Compound  Space group  Method  Bulk modulus [GPa]  experiment
lead nickel tungstate  Pnma, #62  r2SCAN+U  111  -
ScZr3MoTc7  Cm, #8  r2SCAN  216  -
K2HgCl4  Cmmm, #65  r2SCAN+rVV10  16  -
LaCdScO4  Pnma, #62  r2SCAN  149  -
InV3O9  C2/c, #15  r2SCAN+U  33  -
ZnAlAsSe  R3m, #160  r2SCAN+rVV10  72  -
LuCu6Ta7O22  P2/c, #13  r2SCAN+U  201  -
Be3P2Se2  I41/amd, #141  r2SCAN+rVV10  88  -
LiMgTi2TaC2O3  R3m, #160  r2SCAN  170  -
o-hafnium oxide  Pca21, #29  r2SCAN  222  HfO2 (PbCl2 type, Pnma): bulk modulus 340 GPa
Cs2CdGeTe4  Pca21, #29  r2SCAN+rVV10  17  -
YCu  Pm-3m, #221  r2SCAN+rVV10  78  bulk modulus 70.5 GPa (single crystal, from single-crystal elastic constants)
Ba5Pd4S  P-4m2  r2SCAN  34  -
MgIn5Ga  Pbcm, #57  r2SCAN  44  -
SnGe2Te3  P3m1  r2SCAN+rVV10  27  -
Cu3In  P63/mmc, #194  LDA  145  -
zirconium sesquioxide  Pmc21, #26  PBEsol  240  -
GaIrSe3  C2/m  r2SCAN+rVV10  88  -
Mg4WO5  I4/m, #87  r2SCAN+U  174  -
FeGa2Al  P42/mnm, #136  r2SCAN  104  -
Rb8In27Sb19  P-4, #81  r2SCAN+rVV10  38  -
Mg3Ta5Au4  P4/mmm, #123  PBEsol  131  -
Cd7In6Si4As16  I-43m, #217  r2SCAN+rVV10  63  -
Sc6Ti2O13  Amm2, #38  LDA  167  -
PbSn2S5  Pnma, #62  r2SCAN+rVV10  23  -
WMo3O6  P1, #1  r2SCAN+U  184  -
LiBa2Zr(PO4)3  P63, #173  r2SCAN  48  -
CaTi2Ge2O9  R-3c, #167  PBEsol  135  -
ZrIBr  R3m, #160  r2SCAN  22  -
bismuth arsenide  R3m, #160  r2SCAN+D4  44  -
CsTlCu2O2  P-4m2, #115  r2SCAN+U  25  -
Ag4WO5  I-4, #82  r2SCAN+U  35  -